DFT results

- Cu3 Ni2 (R-3m): GGA-PBE electronic DOS in a window of about ±0.2 eV centered on the Fermi energy 0.917 states/eV per atom, spin polarisation of the electronic states near the Fermi level -53.14 %, maximum spin magnetic moment on a single atom 0.398 μB
- Co1 Fe1 Ni1 (Imm2), +2% [100] uniaxial strain: GGA-PBEsol calculated energy band gap 0.0 eV
- F4 K1 Na1 Ni1 (Fmm2), +2% biaxial strain parallel to (110): GGA-PBE volume 15 Å^3/atom
- cubic PbTiO3 (Pm-3m): SCAN (remark: doubtful) effective mass of electrons 0.73 m_0
- HfPtSe2Te2, sheet, -0.75% biaxial strain in its plane: DFT-LDA mean nearest-neighbor separation 2.580 angstrom, thickness between the outermost atoms 3.474 angstrom, shortest Te–X distance (X in the first shell) 2.638 angstrom, longest Te bond length in the first coordination shell 2.907 angstrom
- ordered Ta0.5Nb0.5HfGe2 (Pmmm): GGA-PBEsol crystal density 11.07 g/cm³, mean nearest-neighbor separation 2.660 angstrom, lattice constant a 3.746 angstrom, lattice constant b 4.826 angstrom, c-axis lattice parameter 7.640 angstrom, average of the 12 shortest interatomic distances from the Ge site 2.936 angstrom
- Ba2 Ir1 La1 O6 (Fm-3m): GGA-PBE volume 16 Å^3/atom
- Br1 Nb1 Sb1 (P3m1), -0.5% biaxial strain parallel to (0001): PBE+D3(BJ) volume 23 Å^3/atom
- As2 Ca1 Pd2 (I4/mmm): GGA-PBE lowest optical phonon frequency at Γ (imaginary shown as negative) 32.53 cm⁻¹
- Co1 Fe2 Ni2 Pt3 (Pmmm): GGA-PBEsol enthalpy of formation -0.2 eV per atom
- Sb2 Se1 Te2, atomically thin sheet: PBE0@PBE (remark: doubtful) E_vac − E_VBM 5.5 eV
- ordered Rb0.5K0.5CdF3 (Fm-3m): r²SCAN (remark: doubtful) orientationally averaged effective hole mass (harmonic average) 0.952 m_0
- ordered Sn0.25Si0.75O2 (Cmmm): GGA-PBEsol effective mass of electrons 0.35 m_0
- ordered Hg0.5Zn0.5Se (P3m1): Stillinger-Weber (force field) (remark: without LO-TO splitting) highest-frequency Γ mode without LO–TO splitting 317 cm⁻¹
- Sr3Ru2O7 (I4/mmm): AM05 magnetic moment per atom 0.2 μB per atom
- 2H-tungsten diselenide (P63/mmc), +1% biaxial strain parallel to (0001): optB88-vdW volume 22 Å^3/atom; vs experiment: unstrained WSe2 (P63/mmc): volume = 20.26 Å³/atom (diffraction)